First-principles data

Formula  Space group  Case  Theory  Remark  Volume [Å³/atom]  measured
V3HfO8  C2/m, No. 12  -  PET-OMat-S (machine-learned potential)  -  10.9  -
B1 BaS  -  -1% uniaxial deformation along [001]  PBEsol  -  31.7  unstrained BaS (Fm-3m): volume = 32.58 Å³/atom (diffraction)
Si2C3  R3m, No. 160  3 GPa  non-SCC DFTB (tight binding)  doubtful: it relaxed to a cell whose proportions differ from the given one's by over 8%  10.4  -
Al3ScO6  Cm, No. 8  -  PBE  -  9.9  -
YAlN2  I41/amd  at 9 GPa  PBE  -  11.5  -
Zn4PbMgS6  R3m, No. 160  -  PET-OMat-S (machine-learned potential)  -  22.7  -
2H-Si0.5Ge0.5  -  -  GFN1-xTB (tight binding)  -  23.2  -
In3PAs2  P3m1, No. 156  P3m1 site ordering, fraction of unlike pairs = 33%  GFN1-xTB (tight binding)  -  27.5  -
ordered Sn0.5Ge0.5O2  P-42_1m, No. 113  -  PET-OMat-S (machine-learned potential)  -  11.2  -
MnBaF4  Cmc2_1, No. 36  ferromagnetic  r2SCAN  -  15.8  MnBaF4 (Cmc21): volume = 15.93 Å³/atom (255 K, diffraction)
ordered Mg0.375Zn0.625O  Imm2, No. 44  -0.75% (010) biaxial strain  CHGNet 0.3.0+D3(BJ) (machine-learned potential)  -  12.5  -
SnRuBa2O6  P4/mmm, No. 123  -1% uniaxial deformation along [100]  PET-OMat-S (machine-learned potential)  -  14.0  -
δ-TiN  -  -  PBEsol  -  9.3  volume = 9.51 Å³/atom (diffraction)
GeSi6C7  I-4m2  -  MACE-MPA-0+D3(BJ) (machine-learned potential)  -  10.6  -
zinc-blende AlAs  F-43m  +0.5% biaxial strain in the (001) plane  WC  -  23.1  unstrained AlAs (F-43m): volume = 22.67 Å³/atom (diffraction)
rutile TiO2  P42/mnm  at 2.5 GPa  PBEsol  -  10.3  TiO2 (P42/mnm) at ambient pressure: volume = 10.41 Å³/atom (diffraction)